Calculated properties

Ni2GeSe4 [Pnma, orthorhombic] was studied in DFT-HSE06, where its theoretical direct gap E_g^dir equals 1.79 eV. Within DFT-HSE06, rhombohedral CsGeBr3 is found to have a theoretical direct gap E_g^dir of 1.53 eV and a theoretical SOC-corrected band gap of 1.48 eV. Within DFT-HSE06, InSbBr6 [C2, monoclinic] is found to have a theoretical direct gap E_g^dir of 3.35 eV, a theoretical SOC-corrected band gap of 2.81 eV and a theoretical E_g^dir (with SOC) of 3.25 eV. LiTl2RuCl6 [P-3m1] was studied in r2SCAN+rVV10, where its theoretical direct gap E_g^dir equals 0.59 eV and its theoretical SOC-corrected band gap equals 0.46 eV. Within r2SCAN+rVV10, KGaPaBr6 [P-31c, trigonal] is found to have a theoretical direct gap E_g^dir of 1.29 eV and a theoretical SOC-corrected band gap of 1.03 eV. K3PO3S [R3c] was studied in DFT-HSE06, where its theoretical direct gap E_g^dir equals 5.09 eV and its theoretical SOC-corrected band gap equals 5.07 eV. Within r2SCAN+rVV10, Na2Pb3Br8 [C2/m, monoclinic] is found to have a theoretical direct gap E_g^dir of 3.36 eV and a theoretical SOC-corrected band gap of 2.80 eV. Within DFT-HSE06, ordered CaSn0.5Ge0.5Te2 [P2/m, monoclinic] is found to have a theoretical direct gap E_g^dir of 1.57 eV, a theoretical SOC-corrected band gap of 1.43 eV and a theoretical E_g^dir (with SOC) of 1.43 eV. Co2Fe3Ti(PO4)6 [R3, rhombohedral] was studied in DFT-HSE06, where its theoretical direct gap E_g^dir equals 1.43 eV. C11H19NO8 [P2_1, monoclinic] was studied in DFT-HSE06, where its theoretical direct gap E_g^dir equals 4.74 eV and its theoretical SOC-corrected band gap equals 4.72 eV. LiTeO2Cl [P2_1/m, monoclinic] was studied in r2SCAN+rVV10, where its theoretical direct gap E_g^dir equals 3.47 eV and its theoretical SOC-corrected band gap equals 3.13 eV. Within GW (G0W0@r2SCAN), CoAs2O6 [P-31m, trigonal] is found to have a theoretical direct gap E_g^dir of 3.92 eV, a theoretical SOC-corrected band gap of 3.90 eV, a quasi-particle pole strength at the valence band top of 0.69 and a Z(CBM) of 0.77. Na7NbP4 [Pmn21] was studied in DFT-HSE06, where its theoretical direct gap E_g^dir equals 2.01 eV and its theoretical SOC-corrected band gap equals 1.89 eV. Within DFT-HSE06, Rb2PdTe2 [Immm, orthorhombic] is found to have a theoretical direct gap E_g^dir of 2.05 eV, a theoretical SOC-corrected band gap of 0.97 eV and a theoretical E_g^dir (with SOC) of 1.96 eV. Pb2NiWO6 [Fm-3m, cubic] was studied in DFT-HSE06, where its theoretical direct gap E_g^dir equals 3.90 eV and its theoretical SOC-corrected band gap equals 3.50 eV. Na2Cd3Si3O10 [C2/c, monoclinic] was studied in DFT-HSE06, where its theoretical direct gap E_g^dir equals 4.26 eV and its theoretical SOC-corrected band gap equals 4.26 eV. Within DFT-HSE06, Na4FeCl6F [F-43m, cubic] is found to have a theoretical direct gap E_g^dir of 3.22 eV. Within DFT-HSE06, Ce2Th2Te7 [Cm, monoclinic] is found to have a theoretical direct gap E_g^dir of 0.35 eV. Cs2RbCo2F7 [Imm2] was studied in DFT-HSE06, where its theoretical direct gap E_g^dir equals 5.13 eV. WOBr4 [I4/m, tetragonal] was studied in r2SCAN+rVV10, where its theoretical direct gap E_g^dir equals 1.20 eV and its theoretical SOC-corrected band gap equals 0.95 eV. Within DFT-HSE06, Pb4SnS5 [I4/mmm] is found to have a theoretical direct gap E_g^dir of 0.38 eV and a theoretical SOC-corrected band gap of 0.00 eV. Experiment gives Pb0.8Sn0.2S (alloy, Pnma) a band gap of 1.22 eV (295 K, diffuse reflectance). AlPO4 [P-1, triclinic] was studied in DFT-HSE06, where its theoretical direct gap E_g^dir equals 7.53 eV and its theoretical SOC-corrected band gap equals 7.53 eV. In experiments on AlPO4 (phase not stated), the optical gap is 8.1 eV. KBrF2 [R-3m] was studied in DFT-r2SCAN, where its theoretical direct gap E_g^dir equals 3.21 eV. Dy2GeAt2 [R-3m] was studied in DFT-HSE06 (remark: 4f levels left out), where its theoretical direct gap E_g^dir equals 0.94 eV. Within DFT-HSE06, WFe2P12 [Pbcn, orthorhombic] is found to have a theoretical direct gap E_g^dir of 0.87 eV, a theoretical SOC-corrected band gap of 0.37 eV and a theoretical E_g^dir (with SOC) of 0.84 eV. Within DFT-HSE06, HfSnF6 [Fm-3m, cubic] is found to have a theoretical direct gap E_g^dir of 5.76 eV, a theoretical SOC-corrected band gap of 5.67 eV and a theoretical E_g^dir (with SOC) of 5.67 eV. Within DFT-HSE06, RbPuTiBr6 [Cc, monoclinic] is found to have a theoretical direct gap E_g^dir of 1.67 eV. Within DFT-HSE06, FrNdZnSe3 [Cmcm, orthorhombic] (remark: 4f levels left out) is found to have a theoretical direct gap E_g^dir of 2.86 eV, a theoretical SOC-corrected band gap of 2.74 eV and a theoretical E_g^dir (with SOC) of 2.74 eV. Within DFT-HSE06, DyBr3 [C2/m, monoclinic] (remark: 4f levels left out) is found to have a theoretical direct gap E_g^dir of 4.89 eV. CuTiF6 [I4/mmm, tetragonal] was studied in DFT-HSE06, where its theoretical direct gap E_g^dir equals 4.34 eV. Within DFT-HSE06, Cu2BeSiSe4 [I-42m] is found to have a theoretical direct gap E_g^dir of 1.75 eV and a theoretical SOC-corrected band gap of 1.66 eV. Within GW (G0W0@HSE06), FeCO3 [C2/c, monoclinic] is found to have a theoretical direct gap E_g^dir of 5.21 eV, a theoretical SOC-corrected band gap of 5.21 eV, a quasi-particle pole strength at the valence band top of 0.78 and a Z(CBM) of 0.81.